Calculations on tetragonal BaFe$_{2}$As$_{2}$ (space group I4/mmm) with r2SCAN yield a density of states within about 0.2 eV of the Fermi energy of 0.602 states/eV per atom.
With LDA, we obtain for Pb$_{2}$NH (space group R$\bar{3}$m) a density of states within about 0.2 eV of the Fermi energy of 0.239 states/eV per atom and a Fermi-surface average of v$_{F}$ of 8.549 10⁵ m/s.
Calculations on Cu$_{3}$SbTe$_{4}$ (space group P$\bar{4}$3m) with LDA yield a density of states within about 0.2 eV of the Fermi energy of 0.510 states/eV per atom, an arithmetic mean of the Voigt and Reuss shear moduli of 22.75 GPa, a Hill Young's modulus E$_{H}$ of 60.53 GPa, a stiffness matrix element C11 of 87.76 GPa, a stiffness matrix element C12 of 45.32 GPa and a stiffness matrix element C44 of 23.83 GPa.
With PBEsol+SOC, we obtain for fcc Cu a density of states within about 0.2 eV of the Fermi energy of 0.304 states/eV per atom and a Fermi-surface average of v$_{F}$ of 10.84 10⁵ m/s.
Calculations on YRh2 (space group Fd-3m) with WC yield a density of states within about 0.2 eV of the Fermi energy of 0.554 states/eV per atom.
Calculations on CaSn2Sb2 (space group P-3m1) with r2SCAN yield a density of states within about 0.2 eV of the Fermi energy of 0.544 states/eV per atom, a Drude ħω_p (rms average over x, y and z) of 3.294 eV, an ab-plane unscreened plasma frequency of 3.754 eV, an ω$_{p}$ ∥ c of 2.088 eV, a ρ × λ (directional average) of 23.21 10⁻¹⁶ Ω m² and a ρ$_{0λ}$ within the basal plane of 18.13 10⁻¹⁶ Ω m².
With PBEsol, we obtain for AlB2-type TiB$_{2}$ (space group P6/mmm) (-3% biaxial strain in the (0001) plane) a density of states within about 0.2 eV of the Fermi energy of 0.118 states/eV per atom, a Drude ħω_p (rms average over x, y and z) of 3.970 eV, an ab-plane unscreened plasma frequency of 4.023 eV, an ω$_{p}$ ∥ c of 3.860 eV, a ρ × λ (directional average) of 21.64 10⁻¹⁶ Ω m² and a ρ$_{0λ}$ within the basal plane of 20.55 10⁻¹⁶ Ω m².
Calculations on WMoGe2Si2 (space group P4/mmm) with optB88-vdW yield a density of states within about 0.2 eV of the Fermi energy of 0.176 states/eV per atom.
Calculations on Ti$_{2}$CGe MAX phase with LDA (remark: doubtful) yield a density of states within about 0.2 eV of the Fermi energy of 0.378 states/eV per atom.
With PBE, we obtain for WTaCSi (space group P3m1) (on the lattice of WMoCSi) a density of states within about 0.2 eV of the Fermi energy of 0.636 states/eV per atom and a Fermi-surface average of v$_{F}$ of 2.863 10⁵ m/s.
When PdTe2 (P-3m1) is measured, the plasma energy is 4.5 eV (roughly, in the basal plane, at a low temperature, from the optical conductivity's spectral weight, on a single crystal). When unstrained PdTe2 (P-3m1) is measured, the plasma energy is 4.5 eV (in the basal plane, 10 K, infrared reflectivity). With PBEsol, we obtain for PdTe$_{2}$ (space group P$\bar{3}$m1) (-1.2% biaxial strain in the (0001) plane) a density of states within about 0.2 eV of the Fermi energy of 0.481 states/eV per atom, a Fermi-surface average of v$_{F}$ of 6.801 10⁵ m/s, a Drude ħω_p (rms average over x, y and z) of 5.791 eV, an ab-plane unscreened plasma frequency of 5.929 eV, an ω$_{p}$ ∥ c of 5.504 eV and a ρ × λ (directional average) of 12.72 10⁻¹⁶ Ω m².
With WC, we obtain for Ti$_{2}$AlC MAX phase (space group P6$_{3}$/mmc) (+1.5% biaxial strain in the (0001) plane) a density of states within about 0.2 eV of the Fermi energy of 0.336 states/eV per atom.
With PBEsol, we obtain for Ti$_{3}$Sb (space group P6$_{3}$/mmc) a density of states within about 0.2 eV of the Fermi energy of 1.357 states/eV per atom.
In the lab, TaC (Fm-3m) shows a plasma energy of 7.9 eV (fit to optical phase data). Calculations on rock-salt TaC (space group Fm-3m) with r2SCAN yield a density of states within about 0.2 eV of the Fermi energy of 0.304 states/eV per atom, a Fermi-surface average of v$_{F}$ of 9.997 10⁵ m/s, a Drude ħω_p (rms average over x, y and z) of 8.452 eV and a ρ × λ (directional average) of 6.979 10⁻¹⁶ Ω m².
With PBE, we obtain for rock-salt ZrN (space group Fm-3m) a density of states within about 0.2 eV of the Fermi energy of 0.321 states/eV per atom and a Fermi-surface average of v$_{F}$ of 10.55 10⁵ m/s.
Calculations on TaNbB2 (space group P-6m2) with r2SCAN yield a density of states within about 0.2 eV of the Fermi energy of 0.128 states/eV per atom, a Drude ħω_p (rms average over x, y and z) of 2.710 eV, an ab-plane unscreened plasma frequency of 2.158 eV, an ω$_{p}$ ∥ c of 3.567 eV, a ρ × λ (directional average) of 39.94 10⁻¹⁶ Ω m² and a ρ$_{0λ}$ within the basal plane of 57.46 10⁻¹⁶ Ω m².
Calculations on D022 TaAl$_{3}$ (space group I4/mmm) with WC yield a density of states within about 0.2 eV of the Fermi energy of 0.147 states/eV per atom.
Calculations on TaW3 (space group Pm-3m) (on the lattice of TaCo3) with optB86b-vdW yield a density of states within about 0.2 eV of the Fermi energy of 0.898 states/eV per atom and a Fermi-surface average of v$_{F}$ of 5.295 10⁵ m/s.
Calculations on theta-TaN (space group P-6m2) (at 6 GPa) with MS2 yield a density of states within about 0.2 eV of the Fermi energy of 0.028 states/eV per atom.
With PBEsol, we obtain for Ta3MoC2 (space group P3m1) a density of states within about 0.2 eV of the Fermi energy of 0.302 states/eV per atom, an arithmetic mean of the Voigt and Reuss shear moduli of 146.9 GPa, a Hill Young's modulus E$_{H}$ of 374.0 GPa, a stiffness matrix element C11 of 496.5 GPa, a stiffness matrix element C12 of 163.4 GPa and a stiffness matrix element C13 of 158.9 GPa.
With PBEsol, we obtain for CsCl-type LiAg (space group Pm-3m) a density of states within about 0.2 eV of the Fermi energy of 0.294 states/eV per atom, a Fermi-surface average of v$_{F}$ of 9.078 10⁵ m/s, a Drude ħω_p (rms average over x, y and z) of 7.677 eV and a ρ × λ (directional average) of 9.424 10⁻¹⁶ Ω m².
Experiment gives Li (Im-3m) at ambient pressure a shear modulus of 4.22 GPa. Experiment gives Li (bcc, Im-3m) at ambient pressure a Young's modulus of 11 GPa (298 K), a C11 of 13.5 GPa (298 K) and a C12 of 11.4 GPa (298 K). With PBE, we obtain for bcc Li (at 1 GPa) a density of states within about 0.2 eV of the Fermi energy of 0.472 states/eV per atom, a Fermi-surface average of v$_{F}$ of 8.345 10⁵ m/s, an arithmetic mean of the Voigt and Reuss shear moduli of 4.49 GPa, a Hill Young's modulus E$_{H}$ of 12.39 GPa, a stiffness matrix element C11 of 18.21 GPa and a stiffness matrix element C12 of 16.76 GPa.
With LDA, we obtain for LuAuSn (space group F-43m) a density of states within about 0.2 eV of the Fermi energy of 0.066 states/eV per atom.
Calculations on B2 LuHg with SCAN yield a density of states within about 0.2 eV of the Fermi energy of 0.473 states/eV per atom and a Fermi-surface average of v$_{F}$ of 7.359 10⁵ m/s.